Computed values

We ran PBE on ScLuY₂O₆ (No. 156) (-0.75% biaxial strain in the (0001) plane) and found that its (0001) out-of-plane strain is 0.837 %. We ran PBE on NbCu₃Se₂S₂ (No. 35) (+1% biaxial strain in the (001) plane, other dimensions held) and found that its hole effective mass mh* harmonically averaged over directions is 0.716 mₑ, its strain energy is 1.119 meV/atom and its avg. in-plane stress (+ = tension) is 0.940 GPa. We ran PBEsol on BiTh₂O₂I (No. 99) and found that its mass per unit volume is 10.47 g/cc, its mean nearest-neighbor separation is 2.689 Å, its lattice parameter along the a axis is 4.151 Å, its length of lattice vector c is 7.654 Å and its average nearest-neighbor distance at the 13-coordinate Bi site is 3.494 Å. When PdBaO₂ (No. 123) is calculated with LDA, the formation enthalpy is -2.0 eV per atom. When TiSiO4 (Cmmm) is calculated with HSE03, the calculated energy gap is 2.3 eV. When 3R graphite (carbon) (started as C2/m) is calculated with GFN1-xTB (tight binding), the average volume per atom is 9 Å3/atom. Measurements on it find a volume of 8.74 Å³/atom (diffraction). We ran optB86b-vdW on Al₂FeRu (No. 123) (remark: doubtful) and found that its maximum local spin moment is 0.816 Bohr magnetons. We ran PBEsol+D3(BJ)-ATM on Ca₂H₃NO₆ (No. 189) and found that its calculated energy gap is 2.9 eV. When K₃Cl₂Br (No. 187) (P-6m2 order with 25% unlike pairs) is calculated with PBEsol (remark: doubtful: it includes the strain energy of another functional's geometry), the formation enthalpy is -1.9 eV per atom. We ran rSCAN on pyrite-type platinum diarsenide (remark: doubtful: it includes the strain energy of another functional's geometry) and found that its formation enthalpy is -0.6 eV per atom. As measured, PtAs2 (Pa-3) has a formation enthalpy of -176 kJ/mol (give or take 0.051, at 298 K, from decomposition pressures by torsion effusion). We ran PBE on bismuth chromite (BiCrO₃) (No. 155) (-1% uniaxial strain along [0001]) and found that its net magnetization is 0.6 Bohr magnetons per atom. As measured, unstrained BiCrO3 (C2/c) has a saturation moment per atom of 0.01 μB (in a saturating field, approximate weak net moment of antiferromagnet, below 120 K). When hexagonal zinc selenide (+2.4% biaxial strain in the (10-10) plane) is calculated with PBEsol+D3 (remark: without LO-TO splitting), the top zone-centre optical mode is 228 cm⁻¹. Experiment gives unstrained ZnSe (zinc blende, F-43m) a highest zone-centre phonon of 205 cm⁻¹ (powder, 300 K, Raman scattering). When MgZn2O3 (P3m1) is calculated with PBEsol, the lattice parameter along the a axis is 3.252 Å, the length of lattice vector c is 15.47 Å, the mass per unit volume is 4.757 g/cc, the mean nearest-neighbor separation is 1.970 Å, the d_min(Zn–first shell) is 1.972 Å and the maximum distance from Zn to its first-shell neighbors is 1.984 Å. We ran PET-OMAD-S (machine-learned potential) on SnMo₂HfS₈ (No. 12) and found that its bulk modulus B is 38 GPa. When ZnAg₃ (No. 166) is calculated with PET-OMat-S (machine-learned potential), the G_Hill is 21.67 GPa, the Hill-averaged Young's modulus is 60.03 GPa, the C11 is 120.9 GPa, the C12 is 68.35 GPa, the C13 is 66.63 GPa and the C33 is 139.5 GPa. We ran BLYP on Al₂CoTi (No. 156) and found that its calculated energy gap is 0.0 eV. We ran MACE-MPA-0 (machine-learned potential) on CsNO (No. 38) (remark: doubtful: it relaxed to a cell whose proportions differ from the given one's by over 8%) and found that its formation enthalpy is -0.5 eV per atom. We ran LDA on AuInSe2 (P3m1) and found that its mean density of states in a window of roughly ±0.2 eV centred on EF is 0.187 states/eV per atom and its Fermi velocity averaged over the Fermi surface is 3.468 10⁵ m/s. When zinc carbonate (ZnCO₃) (No. 167) (on the lattice of CdCO3) is calculated with PBE0@PBE, the calculated min. direct gap is 5.580 eV. When SrAl6HfO12 (C2) (+0.75% biaxial strain in the (001) plane) is calculated with PBE, the electron effective mass m* is 0.62 mₑ. We ran r2SCAN+rVV10 on cubic lanthanum oxyfluoride (No. 216) and found that its calculated energy gap is 5.4 eV. When Zr3Al3C5 (P63/mmc) (-3.6% biaxial strain in the (11-20) plane) is calculated with PBEsol, the mean density of states in a window of roughly ±0.4 eV centred on EF is 0.098 states/eV per atom, the strain energy is 45.95 meV/atom and the avg. in-plane stress (+ = tension) is -17.71 GPa. We ran SCAN on B1 niobium carbide (remark: doubtful: it includes the strain energy of another functional's geometry) and found that its formation enthalpy is -0.7 eV per atom. Measurements on NbC (Fm-3m) find a formation enthalpy of -0.7198 eV/atom (298 K). When Ti2S3Se (P3m1) is calculated with PBE+D3(BJ), the formation enthalpy is -1.2 eV per atom. When Ni₃Y₂SbCl (No. 160) is calculated with MACE-MPA-0 (machine-learned potential), the C11 is 56.41 GPa, the C12 is 77.77 GPa, the C13 is 46.31 GPa, the C33 is 96.93 GPa and the C44 is 17.14 GPa. We ran MACE-MPA-0 (machine-learned potential) on ZnMgSiO₄ (No. 24) and found that its lowest zone-center optical phonon frequency (negative if imaginary) is 91.15 cm⁻¹. When Cd2PI (P3m1) (-2.4% biaxial strain in the (0001) plane, other dimensions held) is calculated with LDA (remark: without LO-TO splitting), the top zone-centre optical mode is 321 cm⁻¹. When CrMnO4 (Cmmm) is calculated with PBEsol, the mean density of states in a window of roughly ±0.2 eV centred on EF is 0.351 states/eV per atom, the spin polarisation near the Fermi level is -68.24 % and the maximum local spin moment is 2.404 Bohr magnetons. We ran PET-OMat-S (machine-learned potential) on ordered InP₀.₅As₀.₅ (No. 115) (remark: without LO-TO splitting) and found that its top zone-centre optical mode is 281 cm⁻¹. We ran r2SCAN on Cu₂AgNi (No. 119) (-2.4% uniaxial strain along [110]) and found that its average volume per atom is 13 Å3/atom. When Hf2ZrTiS8 (P-42m) (at 5 GPa) is calculated with RPBE (remark: doubtful), the hole effective mass mh* harmonically averaged over directions is 0.956 mₑ. When silicon tetrabromide (SiBr₄) (No. 14) (-1.5% uniaxial strain along [001]) is calculated with rev-vdW-DF2 (remark: doubtful), the hole effective mass mh* harmonically averaged over directions is 3.208 mₑ.